DFT (r2SCAN) gives HfTi2Pt in Ama2 a volume of 17.1 Å³ per atom. HISS gives SrMnSb2 in P4/nmm (ε_biax = +0.75% in the (001) plane) a max. atomic spin moment ms of 4.551 μ_B. In experiments on unstrained SrMnSb2 (orthorhombic Pnma), the ordered moment is 4 μB (single crystal, for Mn, 80 K, single-crystal neutron diffraction). GW (G₀W₀@PBE) predicts that cubic perovskite sodium tantalate has a calculated smallest direct gap of 4.468 eV. In experiments on NaTaO3 (perovskite, Pnma), the band gap is 4.0 eV (powder, solid-state synthesis at 850 °C). MS-B86bl predicts that Y2NbVO8 in I-4m2 (ε_biax = +1% in the (110) plane) has a calculated smallest direct gap of 3.752 eV. MACE-MPA-0 (machine-learned potential) predicts that SmMgPO in R-3m (remark: without LO-TO splitting) has a highest optical phonon frequency at Γ of 452 1/cm. DFT (r2SCAN) predicts that Y2Pd3ZnSi4 in P-4m2 (ε_biax = +2% in the (001) plane) has a cell length a of 4.170 Å, a c-axis lattice parameter of 9.966 Å, a theoretical density of 6.466 g cm⁻³, a mean nearest-neighbor separation of 2.569 Å, a min. Y–1NN distance of 3.159 Å and a longest center-to-vertex distance in the Y coordination polyhedron of 3.270 Å. DFT-PBEsol gives Ru6Al5P in Immm a volume of 12.9 Å³ per atom. DFT-PBEsol gives Au2InSeS2 in Cc (with the lattice vectors of Cu2InSeS2) a DOS near EF (about ±0.4 eV) of 0.371 states/eV per atom. TASK predicts that CaGeSeO6 in P312 has a calculated band gap Eg of 4.29 eV. DFT (r2SCAN) gives Co5Ni4 in I4/mmm a formation energy from the elements of -0.02 eV atom⁻¹. DFT-PBEsol gives UAsTe in I4/mmm a wavenumber of the lowest-lying optical phonon at the Brillouin zone centre (negative if imaginary) of 67.68 1/cm. r²SCAN+D3(BJ) gives antimony selenobromide in P6_3mc a formation energy from the elements of -0.55 eV atom⁻¹. v2-sregTM gives Zr8CuNiGa2 in P422 a calculated band gap Eg of 0.00 eV. TPSS predicts that ordered Mg0.25Cd0.75O in Pmmm ((001)-plane biaxial strain: +3%, cell clamped out of plane) has a DOS near EF (about ±0.2 eV) of 0.102 states/eV per atom. DFT (r2SCAN) gives VAg2 in Immm (remark: not the ground state; doubtful) a polycrystalline transverse sound velocity of 2.353 km s⁻¹ and a Debye temperature from elastic constants of 313.9 K. DFT-PBEsol gives TaMoCN in P3m1 a DOS near EF (about ±0.2 eV) of 0.293 states/eV per atom. DFT (LDA) gives Y4CoCuS2 in Amm2 (-3% biaxial strain in the (001) plane) a calculated band gap Eg of 0.00 eV. r²SCAN+rVV10 predicts that MgZrFeGe2 in C2/m has a volume of 16.5 Å³ per atom. MACE-MPA-0 (machine-learned potential) gives Cs2YbBrCl3 in Cmmm a Hill-averaged shear modulus GH of 9.59 GPa, a polycrystalline Young's modulus (Hill) of 23.89 GPa, a maximum zone-centre vibrational frequency of the computational cell of 248.0 1/cm, a total-energy difference E − E(ordered Immm) of -26.30 meV per atom, a Poisson's ratio (Hill) of 0.246 and an isotropic aggregate VP of 2.703 km s⁻¹. MACE-MPA-0 (machine-learned potential) gives MnFe3PtNi3 in Cm (remark: not the ground state; without LO-TO splitting) a highest optical phonon frequency at Γ of 262 1/cm. PBEsol+DMFT predicts that MoSn2S4Se2 in C2/m (ε_biax = -2% in the (001) plane) has a maximum PM-phase persistent d-shell moment of 1.264 μ_B, a largest instantaneous d-shell moment m_inst of 2.117 μ_B and a QP mass enhancement of 2.164. mTASK gives InB3N4 in Amm2 (ε_biax = +1.5% in the (010) plane) a CBM effective mass of 0.39 m0. WC predicts that Hf2Pt6C in Fm-3m has a calculated band gap Eg of 0.00 eV. DFT (LDA) predicts that VB2F8 in C2/m has a max. atomic spin moment ms of 2.799 μ_B.